Band gap, by material and method

Sr2FeNbO6 (Fm-3m)
- calculated, hybrid DFT (HSE06): 3.50 eV
- calculated, DFT-PBEsol: 0.00 eV
- calculated, DFT (LDA): 0.00 eV
- lab: 2.06 eV (cubic double perovskite)

rock-salt ZrS
- calculated, DFT (r2SCAN): 0.00 eV
- calculated, DFT-PBE: 0.00 eV
- calculated, DFT-PBEsol: 0.00 eV
- lab: 0 eV (NaCl type, a metal, no gap)

BaPd(IO3)4 (P1)
- calculated, DFT (r2SCAN): 2.35 eV
- calculated, PBE0: 4.72 eV
- calculated, DFT-PBEsol: 1.94 eV
- lab: 1.97 eV (UV-vis diffuse reflectance)

Ti2O3 (R-3c)
- calculated, PBEsol+D3(BJ): 0.00 eV
- calculated, HSE03: 0.00 eV
- lab: 0.1 eV (corundum, approximate, low-temperature insulating phase)
- lab: 0.2 eV (corundum, 298 K)

Gd2Cl3 (C2/m)
- calculated, r2SCAN+rVV10: 0.66 eV
- calculated, hybrid DFT (HSE06): 1.14 eV
- calculated, DFT (r2SCAN): 0.70 eV
- lab: 0.85 eV (from slope of log resistivity vs 1/T, resistivity versus temperature)

ThPS (P4/nmm)
- calculated, WC: 0.00 eV
- calculated, DFT-PBEsol: 0.00 eV
- calculated, DFT (r2SCAN): 0.00 eV
- lab: 0 eV (metallic, no gap)

Ni2ZrSn (Fm-3m)
- calculated, DFT-PBE: 0.00 eV
- calculated, DFT-PBEsol: 0.00 eV
- calculated, DFT (LDA): 0.00 eV
- lab: 0 eV (Heusler, a metal, no gap)

zinc-blende CuCl
- calculated, DFT-PBEsol: 0.55 eV
- calculated, GW (G0W0 from PBE): 1.28 eV
- calculated, DFT-PBE: 0.51 eV
- lab: 3.3 eV
- lab: 3.4 eV (direct)
- lab: 3.4 eV (sphalerite, 4.2 K, direct)
- lab: 3.4 eV

Cd2P3Cl (C2/c)
- calculated, DFT-PBE: 1.13 eV
- calculated, DFT (r2SCAN): 1.48 eV
- calculated, hybrid DFT (HSE06): 1.91 eV
- lab: 1.87 eV (powder)

Ba2BiInSe5 (Cmc21)
- calculated, hybrid DFT (HSE06): 1.79 eV
- calculated, PBE0: 2.45 eV
- calculated, DFT (r2SCAN): 1.45 eV
- lab: 1.4 eV (optical gap, powder, 298 K, diffuse reflectance)

A15 Ta3Au
- calculated, DFT-PBEsol: 0.00 eV
- calculated, DFT (LDA): 0.00 eV
- calculated, DFT-PBE: 0.00 eV
- lab: 0 eV (A15, a metal, no gap)

NaFeW2O8 (P2/c)
- calculated, hybrid DFT (HSE06): 3.70 eV
- calculated, r2SCAN+U: 2.73 eV
- lab: 2.3 eV (powder, optical)

CeRu2Si2 (I4/mmm)
- calculated, RPBE: 0.00 eV
- calculated, DFT-PBEsol: 0.00 eV
- calculated, DFT (LDA): 0.00 eV
- lab: 0 eV (tetragonal, a metal, no gap)

BiCuOS (P4/nmm)
- calculated, GW (G0W0 from r2SCAN): 1.00 eV
- calculated, DFT (LDA): 0.49 eV
- calculated, DFT (r2SCAN): 0.76 eV
- lab: 1.1 eV (optical gap, powder, 298 K, approximate, optical absorption spectroscopy)
- lab: 1.07 eV (powder, infrared diffuse reflectance)

Ba2Cu2ZnO2Se2 (I4/mmm)
- calculated, hybrid DFT (HSE06): 1.47 eV
- calculated, DFT-PBEsol: 0.33 eV
- calculated, DFT (r2SCAN): 0.67 eV
- lab: 2.22 eV (powder, diffuse reflectance)

Li2BaGeS4 (I-42m)
- calculated, DFT-PBE: 2.13 eV
- calculated, DFT (r2SCAN): 2.58 eV
- calculated, DFT (LDA): 1.91 eV
- lab: 3.66 eV (tetragonal)